NiCN₂ [Pnnm, No. 58] by r2SCAN+rVV10 → enthalpy of formation 0.08 eV atom⁻¹
Mn2AlSbO6 [R3] by r2SCAN+U → site magnetic moment (max.) 4.20 μB, Js 0.00 T, energy by which FM order is favored over the best competing order -29 meV per magnetic atom
CuTiCl₆ [P1̄, No. 2] by HSE06 → Eg^HSE06 2.10 eV
GdMn₄Al₈ [I4/mmm, No. 139] by r²SCAN (remark: the magnetic order is undecided) → site magnetic moment (max.) 7.23 μB, Js 0.22 T, modulus of the electron spin polarization P(EF) 46 %, energy by which FM order is favored over the best competing order -33 meV per magnetic atom
Ca₂EuSiO₅ [P4mm, No. 99] by r²SCAN → magnetic moment 0.78 μB/atom
AgLaPdO₄ [C2/c, No. 15] by PBE → enthalpy of formation -1.47 eV atom⁻¹
CoOsO₄ [F4̄3m, No. 216] by PBE → cell volume per atom 24.6 Å3/atom
Rb₂InCrF₆ [Fm3̄m, No. 225] by HSE06 → decrease in HSE06 Eg on switching to the FM configuration 0.21 eV, HSE06 band gap Eg for ferromagnetic ordering 3.89 eV
Sr₂Ti₂Sb₂OF₂ [I4/mmm, No. 139] by r²SCAN (remark: the magnetic order is undecided) → site magnetic moment (max.) 0.45 μB, modulus of the electron spin polarization P(EF) 26 %
vacancy-ordered double perovskite Cs₂HfCl₆ by DD-r2SCANH with spin-orbit coupling → theoretical VBM–CBM gap 7.48 eV; vs measured: optical gap 5.6 eV (powder, photoluminescence excitation maximum of the intrinsic 375 nm emission)
LaRu₃As₂ [P6/mmm, No. 191] by r²SCAN → theoretical density 9.37 g/cc, energy above the lowest-energy combination of other phases 158 meV/atom, E_coh per atom 5.33 eV atom⁻¹, electronic density of states at the Fermi level N(EF) 0.56 per eV per atom
Na₄CuFe₃O₈ [R3̄m, No. 166] by r2SCAN+U → theoretical density 4.47 g/cc, energy above the lowest-energy combination of other phases 17 meV/atom
GdScWO₆ [P2/c, No. 13] by r2SCAN+U → site magnetic moment (max.) 6.88 μB, Js 0.00 T, energy by which FM order is favored over the best competing order -1 meV per magnetic atom
BaPt [Pnma, No. 62] by r²SCAN → enthalpy of formation -0.84 eV atom⁻¹
VRe3Ni2 [P-62m] by r²SCAN → shear modulus 122.1 GPa, E-modulus 323 GPa
Sr₂AlWO₆ [I4/mmm, No. 139] by r2SCAN+U → cell volume per atom 11.7 Å3/atom
Li₂FeAlO₄ [C222₁, No. 20] by a study of an altermagnet's splitting in HSE06 (with r2SCAN+U's k-mesh correction) → average altermagnetic spin splitting (HSE06) 0.019 eV
KCdBi₂ [I4/mmm, No. 139] by r²SCAN → theoretical density 6.64 g/cc, energy above the lowest-energy combination of other phases 67 meV/atom, E_coh per atom 1.88 eV atom⁻¹, electronic density of states at the Fermi level N(EF) 0.38 per eV per atom
Ba2NiCoO5 [C2] by r²SCAN → cell volume per atom 15.0 Å3/atom
ScFe₄Be₈ [I4/mmm, No. 139] by r²SCAN → magnetic moment 0.00 μB/atom
KLiNi2O4 [Cmcm] by r2SCAN+U → theoretical VBM–CBM gap 0.73 eV
CsSbF₆ [R3̄, No. 148] by the RPA on formation and cohesion (on PBEsol's orbitals) → random-phase-approximation (RPA) formation energy -2.64 eV atom⁻¹, RPA atomization energy per atom 3.50 eV atom⁻¹
LuTeCl [P6₃mc, No. 186] by PBE → cell volume per atom 35.3 Å3/atom
SrLuAuTe₃ [Cmcm, No. 63] by r2SCAN+rVV10 → theoretical VBM–CBM gap 0.95 eV
half-Heusler TiNiSi by r²SCAN → cell volume per atom 14.2 Å3/atom; vs measured: TiNiSi (Pnma): volume 13.19 Å³/atom (diffraction)
hexagonal GdCl₃ by PBE → theoretical density 4.33 g/cc, energy above the lowest-energy combination of other phases 34 meV/atom, E_coh per atom 4.29 eV atom⁻¹; vs measured: density 4.52 g/cm³ (hexagonal, 273 K)
Ti2TcSi [Fm-3m] by r²SCAN → cell volume per atom 14.5 Å3/atom
La2GaI2 [P-3m1] by vdW-DF-cx → magnetic moment 0.00 μB/atom
VCo2Zn [Fm-3m] by PBE → magnetic moment 0.00 μB/atom
Ca2FeF6 [Immm] by r²SCAN → enthalpy of formation -3.57 eV atom⁻¹
LaRhAl4Si2 [P4/mmm] by PBE → enthalpy of formation -0.63 eV atom⁻¹
LaSb₃F₁₂ [Cm, No. 8] by r2SCAN+D3 → enthalpy of formation -2.95 eV atom⁻¹